First-principles data

Task: estimate the revPBE result for LuInGa₂O₆ (space group P3̄m1) (remark: doubtful: it includes the strain energy of another functional's geometry).
Answer: ΔEf -1.97 eV per atom

Task: estimate the r2SCAN result for PbC5 (space group P3m1).
Answer: density ρ 7.596 g/cm3, nearest-neighbor distance averaged over all atoms 1.688 Å, unit-cell edge length a 2.713 Å, unit-cell edge length c 9.166 Å and average distance from the Pb site to its 4 nearest neighbors 2.653 Å

Measurements on Mn (A12, I-43m) find a Poisson's ratio of 0.236 and a transverse speed of sound of 3280 m/s. Measurements on Mn (I-43m) find a longitudinal speed of sound of 5.56 km/s (298 K). Measurements on Mn (cubic, I-43m) find a Debye temperature of 390 K (0 K, calorimetric, low-temperature limit).
Task: estimate the r2SCAN result for Mn (elemental manganese) (space group Fm3̄m).
Answer: C44 194.6 GPa, ν (Hill average) 0.294, longitudinal wave speed cL in a polycrystal 7.401 km/s, vt (polycrystal) 3.998 km/s and ΘD (elastic) 606.6 K

Task: estimate the PBE result for In₃GaP₂As₂ (space group Cm) ((001) plane strained biaxially by +1%).
Answer: unit-cell edge length a 14.16 Å, unit-cell parameter b 4.252 Å, unit-cell edge length c 7.249 Å, density ρ 4.845 g/cm3, nearest-neighbor distance averaged over all atoms 2.543 Å and minimum distance from Ga to its nearest neighbors 2.442 Å

In the lab, InN (F-43m) shows a highest zone-centre phonon of 457 cm⁻¹ (film, Raman scattering).
Task: estimate the PW91 result for wurtzite indium mononitride (space group P6₃mc) ((0001) plane strained biaxially by +3%) (remark: without LO-TO splitting).
Answer: highest Γ-point phonon frequency 523 cm-1

Q: What does PBE give for KNaPbN₂ (space group P4̄m2)?
A: The volume per atom is 21.7 Å^3/atom.

Q: What does PBEsol give for Cr₃SnP (space group P4̄2₁m) (remark: doubtful)?
A: The magnetic moment is 0.17 μB/atom.

Task: estimate the PET-OMAD-S (machine-learned potential) result for HfZrCN (space group R3m) ((0001) plane strained biaxially by -1%).
Answer: volume per atom 11.9 Å^3/atom

Q: What does PBEsol give for Cs₂PtC₂ (space group P3̄m1) (uniaxial strain ∥ [0001]: +4.5%) (remark: doubtful)?
A: The hole eff. mass (directional harmonic avg.) is 0.514 m_0.

Experimentally, KMnF3 (Pm-3m) has a bulk modulus of 64.9 GPa (adiabatic).
Task: estimate the PET-OMat-S (machine-learned potential) result for cubic perovskite KMnF3 (space group Pm-3m).
Answer: bulk modulus B0 61 GPa

Q: What does PBEsol give for YFe₂Si₂ (space group I4/mmm) (+2% biaxial strain parallel to (001), zero out-of-plane strain)?
A: The nearest-neighbor distance averaged over all atoms is 2.439 Å, the minimum distance from Fe to its nearest neighbors is 2.273 Å and the maximum first-shell bond length around iron is 2.273 Å.

Task: estimate the PET-OMAD-S (machine-learned potential) result for In₃As₂Sb (space group Cm).
Answer: volume per atom 30.3 Å^3/atom

Task: estimate the PBEsol result for Cu₂GaAlO₄ (space group Pnnm) ((001) plane strained biaxially by -1.5%).
Answer: ΔE vs. the undeformed cell 6.987 meV/atom and mean in-plane stress (negative in compression) -6.979 GPa

Task: estimate the PBE result for Ca₂TiSnO₆ (space group P4/mmm).
Answer: ΔEf -2.55 eV per atom

Q: What does r2SCAN+rVV10 give for a two-dimensional (2D) nanosheet of TiVS₄ (in the HfVS₄ lattice)?
A: The magnetic moment is 0.17 μB/atom.

Q: What does HSE06 give for Hf₂VN₃ (space group P2/m)?
A: The magnetic moment is 0.39 μB/atom.

Task: estimate the MACE-MPA-0 (machine-learned potential) result for NaBiO₂ (space group C2/c).
Answer: ΔEf -1.52 eV per atom

Q: What does MACE-MPA-0 (machine-learned potential) give for TiBiFe2O6 (space group R3)?
A: The bulk modulus B0 is 124 GPa.

As measured, unstrained RuO2 (P42/mnm) has a volume of 10.45 Å³/atom (diffraction).
Q: What does GFN1-xTB (tight binding) give for rutile ruthenium oxide (uniaxial strain ∥ [001]: +0.5%)?
A: The volume per atom is 10.6 Å^3/atom.

Task: estimate the rVV10 result for WCr₃O₁₂ (space group Pm) ((001) plane strained biaxially by +3%).
Answer: unit-cell edge length a 4.237 Å, unit-cell parameter b 3.629 Å, unit-cell edge length c 12.89 Å, density ρ 4.453 g/cm3, nearest-neighbor distance averaged over all atoms 1.697 Å and minimum distance from W to its nearest neighbors 1.720 Å

Task: estimate the GLLB-SC result for Ge₂SiN₄ (space group Cc) (shear strain of +1.2% between the [100] and [010] directions).
Answer: theoretical band gap 3.84 eV

Task: estimate the PBE result for CaF₂ (calcium difluoride) (space group Fm3̄m) ((001) plane strained biaxially by -1%).
Answer: lowest zone-center optical phonon frequency (negative if imaginary) 239.0 cm-1

Task: estimate the PBE result for La2MnAlO6 (space group P4/mmm) (at 2.5 GPa) (remark: doubtful).
Answer: magnetic moment 0.35 μB/atom

Q: What does PBEsol give for Ga3V3N8 (space group P-6)?
A: The ΔEf is -0.53 eV per atom.